Simulation summary

- RbZr₂O₂N (P6₃/mmc, No. 194): DFT (r2SCAN) calculated band gap 0.0 eV
- thortveitite-type Sc2Ge2O7 (C2/m): G0W0 with spin-orbit coupling calculated band gap 7.2 eV
- CF (P6₃mc, No. 186): hybrid DFT (HSE06) calculated band gap 4.7 eV [lab value: CF (fluorographene): optical gap = 3.1 eV (fluorinated graphene paper, approximate, optical transmission)]
- Ca₂GdTaO₆ (P2₁/c, No. 14): hybrid DFT (HSE06) calculated band gap 5.4 eV
- ordered BaAlSn₀.₅Ge₀.₅N₃ (P2₁, No. 4): hybrid DFT (HSE06) calculated band gap 2.6 eV
- CaNi5 (P6/mmm): DFT (r2SCAN) calculated band gap 0.0 eV
- MnCoPtSn (F-43m): DFT (r2SCAN) calculated band gap 0.0 eV
- Al₃SbP₂ (I4̄m2, No. 119): hybrid DFT (HSE06) calculated band gap 1.6 eV
- AlP (Fd3̄, No. 203): DD-RSH-CAM calculated band gap 3.2 eV [lab value: AlP (F-43m): band gap = 2.5 eV]
- ordered CdSe₀.₂S₀.₈ (I4/m, No. 87), start: r²SCAN: GW (G0W0@r²SCAN) calculated band gap 1.1 eV
- Ni₄GeAs (Pmn2₁, No. 31): DFT (r2SCAN) calculated band gap 0.0 eV
- Zr₂TeO₆ (P2₁/c, No. 14): HSEsol calculated band gap 4.4 eV
- Mn₂CrMo₂O₁₂ (Pbcn, No. 60): hybrid DFT (HSE06) calculated band gap 2.2 eV
- LiSr₂IrO₆ (Cmc2₁, No. 36): hybrid DFT (HSE06) calculated band gap 0.5 eV
- AlVN₂ (P6₃/mmc, No. 194): DD-RSH-CAM calculated band gap 1.2 eV
- Li₅TaO₅ (C2/m, No. 12): hybrid DFT (HSE06) calculated band gap 5.4 eV
- Be₆TeS₅ (P3m1, No. 156): DFT (r2SCAN) calculated band gap 1.5 eV
- Sc4Hf3O12 (P-1): hybrid DFT (HSE06) calculated band gap 5.4 eV
- In₂AlI₅ (C2/m, No. 12): hybrid DFT (HSE06) calculated band gap 3.1 eV
- Sr(NO₃)₂ (P2₁/c, No. 14): hybrid DFT (HSE06) calculated band gap 5.5 eV
- Gd7HfV7SiO32 (I222): hybrid DFT (HSE06) calculated band gap 4.0 eV
- CaAgHgScO₄ (P2/m, No. 10): hybrid DFT (HSE06) calculated band gap 3.2 eV
- Ag₇MnHfV₇F₄₈ (C2/m, No. 12): r²SCANh calculated band gap 1.5 eV
- Ni₅N (Cmmm, No. 65): DFT (r2SCAN) calculated band gap 0.0 eV
- NaCa3GaAs2Te2 (P21/c): hybrid DFT (HSE06) calculated band gap 1.9 eV
- Ca₂PbSnTe₄ (P4/mmm, No. 123): hybrid DFT (HSE06) calculated band gap 0.6 eV
- Rb₂MgSiS₄ (Fddd, No. 70): hybrid DFT (HSE06) calculated band gap 4.3 eV
- CdZrO3 (R-3): hybrid DFT (HSE06) calculated band gap 4.8 eV
- In8Ga8Al16O47Te (P1): hybrid DFT (HSE06) calculated band gap 3.0 eV
- Ca₆HfO₈ (Fmmm, No. 69): hybrid DFT (HSE06) calculated band gap 5.4 eV
- Ga7As5Se3 (P213): hybrid DFT (HSE06) calculated band gap 1.6 eV
- Tl₃Ga₉O₂S₁₃ (P6̄, No. 174): DD-r²SCANH with spin-orbit coupling calculated band gap 3.3 eV